C3H6ClNO (P21/c): calculated and measured properties

Volume: calculated: r2SCAN+rVV10 9.76 Å³/atom | measured: 10.09 Å³/atom (173 K, diffraction)